DFT results

RuBaAs (P4/nmm); DFT (PBEsol) (remark: without LO-TO splitting); ω_max(Γ) 269 cm⁻¹
PdZrGe (P6₃mc); DFT (PBEsol) (remark: without LO-TO splitting); ω_max(Γ) 234 cm⁻¹
SnGaKS₄ (I4̄); r²SCAN+D3(BJ) (remark: without LO-TO splitting); ω_max(Γ) 375 cm⁻¹
eta-Ti₃N₂ (R3̄m), at p = 20 GPa; hybrid DFT (HSE06) (remark: without LO-TO splitting); ω_max(Γ) 642 cm⁻¹
Pd₂Zr₃Hf (P4mm); PET-OMAD-S (machine-learned potential) (remark: without LO-TO splitting); ω_max(Γ) 212 cm⁻¹
boron phosphide (P4₂/mnm); PET-OMat-S (machine-learned potential) (remark: without LO-TO splitting); ω_max(Γ) 845 cm⁻¹; vs measured: BP (zinc blende, F-43m): highest zone-centre phonon 794 cm⁻¹ (300 K, Raman scattering)
VZrTi₂Ge₂ (P4̄m2), -1.5% (001) biaxial strain, out-of-plane dimension fixed; PET-OMat-S (machine-learned potential) (remark: without LO-TO splitting); ω_max(Γ) 335 cm⁻¹
Pd₅Ru (P6̄2m), uniaxial ε_[112̄0] = +3%, ε⊥ = 0; DFT (r2SCAN) (remark: without LO-TO splitting); ω_max(Γ) 206 cm⁻¹
GaSrB₂O₆ (R3̄), -1% (0001) biaxial strain; DFT (r2SCAN) (remark: without LO-TO splitting); ω_max(Γ) 1250 cm⁻¹
BaTeSe2 (P4mm); WC (remark: without LO-TO splitting); ω_max(Γ) 143 cm⁻¹
TaYN₂ (P6₃/mmc); optB88-vdW (remark: without LO-TO splitting); ω_max(Γ) 640 cm⁻¹
Ge₂In₂S₅ (P3̄m1); rVV10 (remark: without LO-TO splitting); ω_max(Γ) 301 cm⁻¹
MoReS₄ (Amm2); r²SCAN+D3(BJ) (remark: without LO-TO splitting); ω_max(Γ) 419 cm⁻¹
Ru₃Hf₅ (P4/mmm); hybrid DFT (HSE06) (remark: without LO-TO splitting); ω_max(Γ) 215 cm⁻¹
Al₂CaTe₂Se₂ (Pnc2); MACE-MPA-0+D3(BJ) (machine-learned potential) (remark: without LO-TO splitting); ω_max(Γ) 389 cm⁻¹
FrBrCl (C2/m), at 1 GPa; DFT (r2SCAN) (remark: without LO-TO splitting); ω_max(Γ) 242 cm⁻¹
bismuth oxyselenide (I4/mmm), under uniaxial strain of +0.5% in the [100] direction; DFT (r2SCAN) (remark: without LO-TO splitting); ω_max(Γ) 432 cm⁻¹
gallium antimonide-I, +1.2% [001]/[110] shear strain; DFT (r2SCAN) (remark: without LO-TO splitting); ω_max(Γ) 225 cm⁻¹; vs measured: unstrained GaSb (zinc blende, F-43m): highest zone-centre phonon 225.6 cm⁻¹ (Raman scattering)
Hg2Zn4S5Se (R3m), +2% biaxial strain in the (0001) plane; DFT (r2SCAN) (remark: without LO-TO splitting); ω_max(Γ) 330 cm⁻¹
RhAg4 (I4/m), -2.4% uniaxial strain along [001]; DFT (r2SCAN) (remark: without LO-TO splitting); ω_max(Γ) 170 cm⁻¹
AgY₂Cd (P4/mmm); HISS (remark: without LO-TO splitting); ω_max(Γ) 154 cm⁻¹
ZrLuSbO₆ (P312); vdW-DF2 (remark: without LO-TO splitting); ω_max(Γ) 619 cm⁻¹
As₂SSe₂ (R3̄m), +1.5% (0001) biaxial strain; vdW-DF-cx (remark: without LO-TO splitting); ω_max(Γ) 254 cm⁻¹
Cu₂AgBr₄ (I4̄); DFT (r2SCAN) (remark: without LO-TO splitting); ω_max(Γ) 188 cm⁻¹
GaNbO4 (C2/m); DFT (r2SCAN) (remark: without LO-TO splitting); ω_max(Γ) 919 cm⁻¹
Sn₂Rh (Fm3̄m), +2% (001) biaxial strain, out-of-plane dimension fixed; hybrid DFT (HSE06) (remark: without LO-TO splitting); ω_max(Γ) 149 cm⁻¹
strontium aluminate (Fd3̄m); DFT (PBEsol) (remark: without LO-TO splitting); ω_max(Γ) 751 cm⁻¹
PtNb₂ (I4/mcm), -1.6% (001) biaxial strain; PET-MAD-S 1.6 (machine-learned potential) (remark: without LO-TO splitting); ω_max(Γ) 263 cm⁻¹
Mg4N2Se (Cmcm); DFT (r2SCAN) (remark: without LO-TO splitting); ω_max(Γ) 632 cm⁻¹
C11b PdTi₂, uniaxial ε_[100] = -2.25%, ε⊥ = 0; EAM (force field) (remark: without LO-TO splitting); ω_max(Γ) 264 cm⁻¹
In₂Ni₄Ti₄SbP (I4̄); PET-OMat-S+D3(BJ) (machine-learned potential) (remark: without LO-TO splitting); ω_max(Γ) 318 cm⁻¹
potassium hydrosulfide (I4/m); DFT (PBEsol) (remark: without LO-TO splitting); ω_max(Γ) 2264 cm⁻¹